We ran SevenNet-0 (machine-learned potential) on MnIrCoAl (P42/mmc, no. 131) and found that its cell volume per atom is 13 A^3/atom.

When Zr8Mo (I4/mmm, no. 139) is calculated with SevenNet-l3i5 (machine-learned potential) (remark: doubtful: it relaxed to a cell whose proportions differ from the given one's by over 8%), the C11 is 2.71 GPa, the C12 is 188.3 GPa, the C13 is 73.17 GPa, the C33 is 114.9 GPa and the C44 is 25.33 GPa.

Experiment gives unstrained BaO (NaCl type, Fm-3m) a smallest direct gap of 3.98 eV (single crystal, 2 K, direct gap at X point). We ran HSE06 hybrid DFT on rock-salt BaO (+3% shear strain between [001] and [110]) and found that its calculated direct band gap is 3.331 eV, its energy relative to the unstrained structure is 2.058 meV/atom and its shearing stress is 1.115 GPa.

When C10H8Cl2F2N2Pt (P-1, no. 2) is calculated with r2SCAN+D3(BJ), the frequency of the lowest Γ-point optical mode (negative values denote imaginary frequencies) is 58.08 1/cm.

We ran GGA-PBEsol on CuGa4MnSe8 (R3m, no. 160) (on the lattice of CuIn4MnSe8) and found that its calculated band gap is 0.0 eV.

When Ba2CuPd3Zn4 (C222, no. 21) (+1% uniaxial strain along [100]) is calculated with HSE06 hybrid DFT, the electronic density of states near the Fermi level (within about 0.2 eV) is 0.365 states/eV per atom, the energy relative to the unstrained structure is 0.264 meV/atom and the stress along the uniaxial loading direction (positive for tension) is 0.360 GPa.

We ran SCAN on W2MoSe6 (P-6m2, no. 187) (+0.75% biaxial strain in the (0001) plane) (remark: doubtful) and found that its electron effective mass m* is 0.72 m₀.

We ran WC on Pb3Ge5Se2Te6 (Cm, no. 8) and found that its calculated direct band gap is 0.268 eV.

When Ge5Te6 (R-3m, no. 166) (+1% biaxial strain in the (0001) plane) is calculated with optB88-vdW, the electronic density of states near the Fermi level (within about 0.4 eV) is 0.510 states/eV per atom.

When ordered Cu2Sn0.5Ge0.5Te3 (Cm, no. 8) (+1% uniaxial strain along [010]) is calculated with r2SCAN meta-GGA, the electronic density of states near the Fermi level (within about 0.4 eV) is 0.190 states/eV per atom, the energy relative to the unstrained structure is 0.581 meV/atom and the stress along the uniaxial loading direction (positive for tension) is 0.717 GPa.

When V3PtN (Pm-3m, no. 221) is calculated with BEEF-vdW, the Poisson's ratio (Voigt–Reuss–Hill average) is 0.287, the polycrystalline longitudinal sound velocity is 6.405 km/s, the transverse elastic wave velocity in the polycrystal is 3.502 km/s and the Debye temperature derived from elastic moduli is 504.4 K.

We ran EAM (force field) on Pt5Ag4 (I4/m, no. 87) and found that its cell volume per atom is 16 A^3/atom.

When Ag3Mn3VSe8 (R-3m, no. 166) is calculated with r2SCAN meta-GGA, the transverse elastic wave velocity in the polycrystal is 1.641 km/s and the Debye temperature derived from elastic moduli is 200.1 K.

When Cu2Te (P4/nmm, no. 129) is calculated with HSE06+D3(BJ), the cell volume per atom is 16 A^3/atom.

We ran GGA-PBEsol on an ultrathin sheet of ScGeBiTe4 (+0.5% biaxial strain in its plane) and found that its direction-averaged hole mass mh (harmonic mean) is 0.415 m₀, its energy relative to the unstrained structure is 0.307 meV/atom and its mean in-plane 2D stress (positive = tensile) is 0.535 N/m.

We ran GGA-PBEsol on Mg2Ni2Ga3 (C2/m, no. 12) and found that its cell volume per atom is 15 A^3/atom.

We ran r2SCAN+D3(BJ) on C18H10Cl2O2Se2 (P-1) (remark: doubtful) and found that its direction-averaged hole mass mh (harmonic mean) is 5.649 m₀.

We ran HSE06 hybrid DFT on Hf5C3P2 (R-3m, no. 166) and found that its formation energy from the elements is -1.2 eV/atom.

When MgSc4Al5 (P4/mmm, no. 123) (+3% biaxial strain in the (001) plane) is calculated with r2SCAN meta-GGA, the lattice parameter along the a axis is 3.286 angstrom, the lattice constant c is 17.81 angstrom, the density ρ is 2.928 g/cm³, the mean distance to the closest neighbouring atom is 2.918 angstrom, the d_min(Mg–first shell) is 2.867 angstrom and the maximum distance from Mg to its first-shell neighbors is 3.286 angstrom.

When V5Mo (P-3m1, no. 164) is calculated with RPA@r2SCAN, the formation energy from the elements is -0.1 eV/atom.

When Cu5RuAl6 (Cmmm, no. 65) is calculated with GGA-PBEsol, the formation energy from the elements is -0.3 eV/atom.

When SeO2 (Aea2, no. 41) is calculated with DD-PBE0, the calculated band gap is 3.2 eV.

We ran BEEF-vdW on ordered Al0.25Ga0.75Te0.25Se0.25S0.5 (P1, no. 1) (P1 order with 50% unlike pairs) (remark: doubtful: it includes the strain energy of another functional's geometry) and found that its relative energy E_rel (reference: Cm ordering) is 13.60 meV/atom.

When CoAg5 (P4/mmm, no. 123) is calculated with GGA-PBEsol, the electronic density of states near the Fermi level (within about 0.2 eV) is 0.680 states/eV per atom, the spin polarisation near the Fermi level is -64.94 %, the largest atomic spin magnetic moment is 1.775 μB and the element-resolved orbital moment for the most magnetic element is 0.136 μB.

When ZnGaSbS (R3m, no. 160) is calculated with CAM-B3LYP, the calculated direct band gap is 3.220 eV.

When MnCo4Al2In (Pmmm, no. 47) is calculated with AM05, the electronic density of states near the Fermi level (within about 0.2 eV) is 0.603 states/eV per atom, the spin polarisation near the Fermi level is 42.13 % and the largest atomic spin magnetic moment is 2.931 μB.

When In3Cu2Co2Sb3 (P3m1, no. 156) is calculated with PET-OMat-S (machine-learned potential), the C44 is 38.33 GPa, the Poisson's ratio (Voigt–Reuss–Hill average) is 0.330, the polycrystalline longitudinal sound velocity is 3.719 km/s, the transverse elastic wave velocity in the polycrystal is 1.875 km/s and the Debye temperature derived from elastic moduli is 230.9 K.

When ordered Mg0.5Cd0.5CN2 (R-3m, no. 166) (on the lattice of MgZnC2N4) is calculated with r2SCAN meta-GGA, the electron effective mass m* is 0.91 m₀.

In experiments on unstrained AsSe (P21/c), the volume is 26.68 Å³/atom (diffraction). We ran MACE-MPA-0+D3(BJ) (machine-learned potential) on AsSe (P21/c, no. 14) (-2% uniaxial strain along [010]) and found that its cell volume per atom is 27 A^3/atom.

We ran r2SCAN meta-GGA on ZnY2Pd3 (P4/mmm) (-2% biaxial strain in the (001) plane) and found that its density ρ is 8.303 g/cm³.

When SnCd5Se5Te (P2/m, no. 10) (at 3 GPa) is calculated with GGA-PBEsol, the cell volume per atom is 23 A^3/atom.

When AgAuSn (F-43m, no. 216) is calculated with GGA-PBEsol, the formation energy from the elements is -0.1 eV/atom.